Computed values

orthorhombic MgCuPI (No. 25) | DFT (PBE) | volume: 26 Å³ per atom
NiAs-type TiAs (No. 194), +1.6% biaxial strain parallel to (0001), zero out-of-plane strain | DFT (r2SCAN) | calculated band gap: 0.0 eV
fluorite-type CoSi2 (Fm-3m) | AM05 (remark: without LO-TO splitting) | highest zone-center phonon: 350 cm⁻¹
orthorhombic lanthanum zirconium titanium oxide La2ZrTiO7 (No. 36), uniaxially strained by +2% along [100] | MACE-MPA-0 (machine-learned potential) | volume: 14 Å³ per atom
monoclinic niobium selenide Nb2Se3 (No. 11), +2.4% axial strain along [100] at fixed cross-section | DFT (PBE) | mean distance to the nearest neighbour: 2.594 Å | shortest distance from Se to its first shell of neighbours: 2.535 Å | longest distance from Se to its first shell of neighbours: 3.111 Å
ZnO (P42/mnm) | DFT (r2SCAN) (remark: doubtful: it includes the strain energy of another functional's geometry) | energy relative to the wurtzite structure: 32.52 meV/atom
La2LuAlO6 (Cm) | DFT (PBE) (remark: without LO-TO splitting) | highest zone-center phonon: 608 cm⁻¹
trigonal ordered In0.25Ga0.75Se0.75S0.25 (No. 156) | PET-MAD-S 1.6+D3(BJ) (machine-learned potential) | shear modulus (Hill average): 19.25 GPa | Young's modulus (Hill average): 48.34 GPa | elastic constant C11: 93.29 GPa | elastic constant C12: 27.20 GPa | elastic constant C13: 11.39 GPa | elastic constant C33: 40.26 GPa
monoclinic ordered In0.5Ga1.5O3 (No. 8) | GFN1-xTB (tight binding) | volume: 12 Å³ per atom
cubic Co-Ag compound CoAg (No. 221) | DFT (PBEsol) | density of states within about 0.2 eV of the Fermi level: 1.088 states/eV per atom | spin polarisation near the Fermi level: -73.10 % | elastic constant C11: 143.9 GPa | elastic constant C12: 164.9 GPa | elastic constant C44: 123.8 GPa | largest spin moment on one atom: 1.766 μB
orthorhombic CsCNS (No. 62), +1% biaxial strain parallel to (001), zero out-of-plane strain | DFT (PBEsol) | energy relative to the unstrained cell: 0.225 meV/atom | mean in-plane stress, positive in tension: 0.257 GPa
hexagonal La-Zn compound LaZn5 (No. 191) | rSCAN | volume: 18 Å³ per atom; vs experimental value: volume 18.36 Å³/atom (296 K, diffraction)